| Compound | Symmetry | Case | Theory | Remark | Result | measured |
|---|---|---|---|---|---|---|
| SnHfSi2O8 | Cmm2 | - | r2SCAN | - | electron band mass 0.38 m0 | - |
| Y2HfO5 | C2/c | - | r2SCAN+D3(BJ)-ATM | - | computed band gap 5.2 eV | - |
| Ba4Bi3SbO10 | P1 | - | HSE06 | - | bulk elastic modulus 42 GPa | - |
| LaCuIn | P63/mmc | - | vdW-DF-C09 | - | computed band gap 0.0 eV | - |
| ordered Cd0.25Mg0.75S0.5Te0.5 | Pm | -0.75% (001) biaxial strain | HISS | - | computed band gap 2.2 eV | - |
| Cd3SbCl3 | Pm | - | HSE06 | - | highest Γ-point phonon frequency of the simulation cell 233.2 cm-1 | - |
| ordered Ga0.5Al0.5N | R-3m | pressurized to 1.5 GPa | mBEEF | - | atomic volume 9 Å³ per atom | - |
| Mo2STe3 | P-3m1 | - | rVV10 | - | lowest q = 0 optical phonon frequency ν_opt (minus sign if imaginary) 14.37 cm-1 | - |
| YInCO | P63mc | - | MS-B86bl | - | computed band gap 1.2 eV | - |
| Rb2CdF2Cl2 | I4/mmm | pressurized to 3 GPa | AM05 | - | lowest q = 0 optical phonon frequency ν_opt (minus sign if imaginary) 54.99 cm-1 | - |
| SrPbC4N4S4 | C2 | - | PBEsol | - | lowest q = 0 optical phonon frequency ν_opt (minus sign if imaginary) 37.48 cm-1; average high-frequency dielectric constant 4.617; mean long-wavelength refractive index 2.149 | - |
| ordered Hf0.5Zr1.5Pd | P4mm | pressurized to 4 GPa | WC | - | computed band gap 0.0 eV | - |
| Cs2NaAlCl6 | Fm-3m | - | PBEsol | - | computed minimum direct band gap 4.076 eV | - |
| Sr2ZnTeO6 | C2/m | - | BLYP | doubtful: it includes the strain energy of another functional's geometry | E_f -1.9 eV/atom | - |
| RbCdInBr6 | P312 | - | B3PW91 | - | atomic volume 39 Å³ per atom | - |
| W | Im-3m | +1% uniaxial strain along [111] | PBEsol | - | average DOS within approximately ±0.2 eV of the Fermi level 0.462 states/eV per atom; ⟨v_F⟩ 8.194 10⁵ m/s; direction-averaged Drude plasma frequency 7.759 eV; Drude plasma frequency for light polarized in the basal plane 7.779 eV; Drude plasma energy ħω_p along the c axis 7.719 eV; (ρλ)_avg over directions 7.934 10⁻¹⁶ Ω m² | W (Im-3m): product of resistivity and mean free path 10.1 10⁻¹⁶ Ω m² (film, by Fuchs' model, Fuchs-Sondheimer fit of resistivity against thickness); unstrained W (Im-3m): plasma energy 6.4 eV, plasma energy 6.2 eV (295 K, Drude fit) |